When the (11-20) InBAsBi surface (R3m, #160) (slab thickness = 8.3 Å) is calculated with WC, the electron affinity is 3.95 eV.
When a sheet of BiSb3SeTe5 (Cm) (3 layers) is calculated with PBE+D3(BJ) (remark: doubtful), the electron affinity is 4.29 eV.
We ran PBEsol on a (110) film of Co (about 9 Å thick, with Fe for the outermost Co) and found that its density of states within about 0.2 eV of the Fermi level is 1.067 states/eV per atom, its spin polarisation near the Fermi level is -71.17 % and its largest spin moment on one atom is 2.854 μB.
We ran PBEsol on a neutral native O interstitial (O_i) in stishovite (SiO2) (P4_2/mnm, #136) (-3.6% biaxial (001) strain, 24-atom supercell, Si-rich conditions) (remark: doubtful: it includes the strain energy of another functional's geometry) and found that its formation energy is 9.65 eV.
When Hf4TiS2Se8 (P3m1) is calculated with PBE+D3(BJ), the density of states within about 0.4 eV of the Fermi level is 0.160 states/eV per atom.
We ran PBE+D3(BJ) on Cd substituting for In (CdIn) (site 1 of 2) in rhombohedral InSe (1 out of 14) and found that its lattice constant a is 4.059 Å, its lattice constant c is 24.48 Å, its mean distance from the doped site to its 4 nearest neighbours is 2.691 Å and its change in volume per atom is -0.606 %.
When the (100) CoAuGeSi surface (Pmn2_1, #31) (slab thickness = 5.4 Å) is calculated with PBEsol, the mean distance to the nearest neighbour is 2.325 Å, the distance between the film's outermost nuclei is 3.924 Å and the shortest distance between two atoms is 2.213 Å.
We ran PBEsol on the (010) surface of CoNiGeSi (P21/m) (4.9 Å film) and found that its surface energy is 2.02 J/m².
We ran PBE on a neutral Cl-site vacancy (VCl) (site 2 of 3) in Ca6PBiCl6 (P4/mmm, #123) (calculated in a cell of 28 atoms) and found that its theoretical widest gap near the Fermi level is 1.000 eV and its theoretical gap between filled and empty levels is 0.061 eV.
We ran PBEsol on O substituting for N (ON) (site 3 of 3) in Zr6CN5 (Cmmm, #65) (x_O = 10%) and found that its density of states within about 0.4 eV of the Fermi level is 0.315 states/eV per atom.
In experiments on MgSb2O6 (P42/mnm), the optical gap is 4.3 eV (powder, optical). We ran revTPSS on MgSb2O6 (P42/mnm) and found that its theoretical widest gap near the Fermi level is 1.572 eV and its theoretical gap between filled and empty levels is 1.572 eV.
Experiment gives Ti (P63/mmc) a mean surface energy of 1.7 J/m². When the (0001) hcp Ti surface (slab thickness = 9.3 Å) is calculated with LDA (remark: doubtful: it includes the strain energy of another functional's geometry), the surface energy is 2.15 J/m².